According to HSEsol, CdMoTeO6 (P-421m) has a formation energy from the elements of -1.5 eV/atom. According to LDA, C15 YFe2 (Fd-3m) has a formation energy from the elements of 0.0 eV/atom. At the HSEsol level, o-Ni4B3 shows a formation energy from the elements of -0.3 eV/atom. As measured, it has a formation enthalpy of -179.1 kJ/mol (orthorhombic, 298 K). At the HSEsol level, CdSb (Pbca) shows a formation energy from the elements of -0.1 eV/atom. Experimentally, CdSb (Pbca) has a formation enthalpy of -14.4 kJ/mol (298 K). At the revTPSS level, pyrite-type SiAs2 (Pa-3) shows a formation energy from the elements of 0.0 eV/atom. Measurements on SiAs2 (Pbam) find a formation enthalpy of -11.1 kJ/mol (298 K, direct synthesis drop calorimetry). At the BLYP level, chalcopyrite AlCuTe2 shows a formation energy from the elements of -0.5 eV/atom. According to PBE, Tb2Ba3P4S16 (Pbcn) has a formation energy from the elements of -1.2 eV/atom. According to BEEF-vdW, chalcopyrite SnCdP2 (I-42d) has a formation energy from the elements of -0.1 eV/atom. In experiments on it, the formation enthalpy is -89.8 kJ/mol.